First-principles data

According to PBE, AgInTe$_{2}$ (silver indium telluride) [R3m] has a volume of 35.4 Å³ per atom. In the lab, AgInTe2 (I-42d) shows a volume of 33.02 Å³/atom (diffraction).
At the r2SCAN level, W$_{7}$Cr [C2/m] shows a volume of 15.2 Å³ per atom.
At the PBEsol level, Li$_{4}$MoCrO$_{8}$ [Amm2] shows a volume of 11.2 Å³ per atom.
At the PET-OMat-S (machine-learned potential) level, ordered In$_{0.5}$Ga$_{0.5}$P$_{0.5}$As$_{0.5}$ [P$\bar{4}$m2] shows a volume of 25.1 Å³ per atom.
At the SevenNet-0 (machine-learned potential) level, WReO6 [P4/mmm] (-1.2% biaxial strain in the (001) plane) shows a volume of 13.7 Å³ per atom.
According to PET-OMat-S (machine-learned potential), A15 Mo$_{3}$Ir has a volume of 15.5 Å³ per atom.
According to r2SCAN, Ba2FeNbO6 [P4/mmm] (started as Amm2) has a volume of 13.5 Å³ per atom.
At the PET-OMat-S (machine-learned potential) level, Hf$_{2}$Pd [I4/mmm] shows a volume of 19.6 Å³ per atom. When it is measured, the volume is 19.48 Å³/atom (diffraction).